Simulation summary

Task: estimate the DFT-PBEsol result for Ag₃RhLa₄ (Pmm2, orthorhombic) (-2.25% equibiaxial strain in (100)).
Answer: volume 26 Å³ per atom

Task: estimate the DFT-PBEsol result for Mo4IrRhCu2 (P4/mmm) (-3% biaxial strain in the (001) plane).
Answer: volume 13 Å³ per atom

Task: estimate the PET-OMAD-S (machine-learned potential) result for Hf2O3 (C2/m) (-0.75% uniaxial strain along [010]).
Answer: volume 13 Å³ per atom

Task: estimate the HSE06+D3 result for C₆H₆N₄O₂ (P1̄, triclinic) (P = 6 GPa).
Answer: volume 8 Å³ per atom
When C6H6N4O2 (P-1) at ambient pressure is measured, the volume is 9.31 Å³/atom (153 K, diffraction).

Q: What does PET-OMat-S (machine-learned potential) give for Hg₃Pb₂SeTe₄ (Immm, orthorhombic)?
A: The volume is 31 Å³ per atom.

Q: What does DFT-HSE06 give for TaCu₃S₃Te (R3m, rhombohedral) (uniaxial [11̄00] strain of -2%)?
A: The volume is 23 Å³ per atom.

Q: What does PET-MAD-S 1.6+D3(BJ) (machine-learned potential) give for HgGa4As4Se (R3m)?
A: The volume is 24 Å³ per atom.

Task: estimate the SevenNet-l3i5 (machine-learned potential) result for Pt2HfGe2 (I4/mmm) (remark: doubtful: it relaxed to a cell whose proportions differ from the given one's by over 8%).
Answer: volume 18 Å³ per atom